DFT results

Q: What does PBE give for Ni3ZnO4 (Pm-3n, cubic)?
A: The V/N is 9.6 A^3/atom.

Q: What does Stillinger-Weber (force field) give for CdHgZnS3 (P3m1, trigonal) (+1% biaxial strain in the (0001) plane)?
A: The V/N is 23.4 A^3/atom.

Task: estimate the SCAN result for wurtzite InP (P63mc, hexagonal).
Answer: V/N 25.4 A^3/atom
In experiments on InP (F-43m), the volume is 25.27 Å³/atom (diffraction).

Task: estimate the PBEsol result for Sr2ZrSnO6 (I4/m, tetragonal) (-1% biaxial strain in the (110) plane).
Answer: V/N 13.3 A^3/atom

Task: estimate the PBEsol result for Lu (P63/mmc) (+2% biaxial strain in the (0001) plane).
Answer: V/N 28.4 A^3/atom
As measured, unstrained Lu (P63/mmc) has a volume of 29.69 Å³/atom (diffraction).

Task: estimate the PBE result for YAlO3 (R-3c).
Answer: V/N 10.4 A^3/atom
As measured, YAlO3 (P63/mmc) has a volume of 12.34 Å³/atom (diffraction).

Task: estimate the optB86b-vdW result for Pt2Al3 (P-3m1) (-0.8% biaxial strain in the (0001) plane).
Answer: V/N 16.0 A^3/atom

Q: What does LDA give for Ga2AsBi (P-4m2, tetragonal) (at 1.5 GPa)?
A: The V/N is 21.4 A^3/atom.

Task: estimate the PET-OMat-S (machine-learned potential) result for FePO4 (Cmcm, orthorhombic) (-2% biaxial strain in the (001) plane).
Answer: V/N 11.0 A^3/atom
In experiments on unstrained FePO4 (P3121), the volume is 13.94 Å³/atom (diffraction).

Q: What does PW91 give for In2NTe (R-3m)?
A: The V/N is 21.5 A^3/atom.

Task: estimate the PBEsol result for LiCuPbN2 (P-4m2, tetragonal) (at 4 GPa).
Answer: V/N 12.3 A^3/atom

Q: What does PBEsol give for Si6C5Ge (Cm, monoclinic) (-3% biaxial strain in the (010) plane)?
A: The V/N is 11.3 A^3/atom.

Task: estimate the MACE-MPA-0 (machine-learned potential) result for YScAlN3 (C2/m) (+1.2% uniaxial strain along [001]).
Answer: V/N 11.7 A^3/atom

Q: What does MACE-MPA-0 (machine-learned potential) give for VPtTe4 (P2/m, monoclinic) (-1.2% biaxial strain in the (001) plane)?
A: The V/N is 26.8 A^3/atom.

Q: What does r²SCAN+SOC give for LaAuIn (P-62m, hexagonal)?
A: The V/N is 25.3 A^3/atom.
In the lab, LaAuIn (P-62m) shows a volume of 24.79 Å³/atom (diffraction).

Task: estimate the rev-vdW-DF2 result for W2MoNbSe8 (P3m1, trigonal) (at 4 GPa).
Answer: V/N 19.5 A^3/atom